Computed values

FeV2O4 in I41/amd
functional: DFT (r2SCAN)
atomic volume: 10.5 Å3/atom
experiment: FeV2O4 (Fd-3m): volume = 10.79 Å³/atom (diffraction)

orthorhombic VPd2 in Immm
functional: DFT (r2SCAN)
maximum atomic magnetic moment μ_max: 1.56 μB
spontaneous magnetization: 0.00 T
absolute spin polarisation at the Fermi level: 0.0 %
energy gain of the FM state over the most stable alternative spin configuration: -119 meV per magnetic atom

orthorhombic InSnBr3 in Cmcm
functional: G₀W₀@r2SCAN, before the exciton
calculated Eg (G0W0, no excitonic correction): 2.78 eV

rhombohedral TlTaF6 in R-3m
functional: hybrid DFT (HSE06)
calculated min. direct gap: 7.00 eV
calculated density: 5.57 g/cc
signed distance to the hull of all other phases (positive above): 9 meV/atom

sulvanite Cu3VS4 in P-43m
functional: r2SCAN+rVV10
calculated density: 4.04 g/cc
signed distance to the hull of all other phases (positive above): -98 meV/atom
cohesive energy per atom: 4.40 eV per atom
experiment: density = 4 g/cm³ (sulvanite, specific gravity, natural mineral)

Cs2KLaCl6 in Fm-3m
functional: DFT (r2SCAN)
calculated density: 2.88 g/cc
signed distance to the hull of all other phases (positive above): 35 meV/atom
cohesive energy per atom: 3.87 eV per atom

orthorhombic LaYGe3 in C2221, compare: mixture
functional: DFT (PBEsol)
V_PBEsol: 23.49 Å3/atom
PBEsol formation enthalpy ΔHf at 0 K: -0.796 eV per atom

rhombohedral Co2Ni2Be3Si in R-3m
functional: DFT (r2SCAN)
atomic volume: 9.0 Å3/atom

cubic perovskite cesium calcium chloride
functional: an optimally tuned hybrid (PBE-based, with a spin-orbit correction)
offset of the lowest direct gap above the band gap, calculated with the optimally tuned hybrid: 0.18 eV

Hg in Fd-3m
functional: DFT (PBE)
calculated density: 9.97 g/cc
signed distance to the hull of all other phases (positive above): 7 meV/atom
cohesive energy per atom: 0.18 eV per atom
experiment: Hg (solid, R-3m): density = 14.26 g/cm³ (solid), cohesive energy = 15.4 kcal/mol

Na2CdO2 in P21/c
functional: DFT (r2SCAN)
calculated density: 4.22 g/cc
signed distance to the hull of all other phases (positive above): 18 meV/atom
cohesive energy per atom: 3.11 eV per atom

tetragonal strontium cobalt tungstate
functional: DFT (r2SCAN)
calculated density: 6.91 g/cc